With r2SCAN+rVV10, we obtain for CuZn2SbSe4 (space group No. 121) a principal component of the electric field gradient at the selenium site of -8.26 ×10²¹ V/m² and an EFG asymmetry parameter η at the Se site of 0.88. With DFT (r2SCAN), we obtain for Pd5AuGa6 (space group No. 65) a nearest-neighbour bond length d(Pd–Ga) of 2.62 Å and a nearest-neighbour bond length d(Au–Ga) of 2.69 Å. Calculations on BaAg2SnSe2S2 (space group C2) with r2SCAN+rVV10 yield an elastic modulus c46 of -0.8 GPa. Calculations on Cd4SeS3 (space group No. 31) with r2SCAN+rVV10 shifted to the HSE06 gap yield a n_a(589 nm) of 2.62, a RI at 589 nm (along b) of 2.62 and a refractive index at 589 nm for light polarized along c of 2.64. Measurements on CdSe0.25S0.75 (alloy, P63mc) find a refractive index of 2.32 (film, transmission). Calculations on La2CrSbO7 (space group Imma) with r2SCAN+U yield a B/G of 1.95, a longitudinal sound velocity v_L of 6.79 km s⁻¹, a transverse elastic wave velocity v_t of 3.75 km s⁻¹, a mean sound speed of 4.18 km s⁻¹, a Debye temp. of 525 K and a minimum lattice contribution to the thermal conductivity of 1.4 W/m·K. With r2SCAN+rVV10, we obtain for La7AuBr12 (space group No. 2) a n(Br 4p) per atom summed over filled states of 5.3 and a bromine 4p band centre (filled states only, valence band top at zero) of -4.91 eV. Calculations on MnCrF5 (space group No. 15) with r2SCAN+U yield a magnitude of e²qQ/h at the Cr site of 15.0 MHz and a highest zero-field quadrupole resonance frequency of the Cr nuclei of 8.10 MHz. Calculations on Ca8PdCu2 (space group Cm) with DFT (r2SCAN) yield a g(E_F) of 0.71 per eV per atom.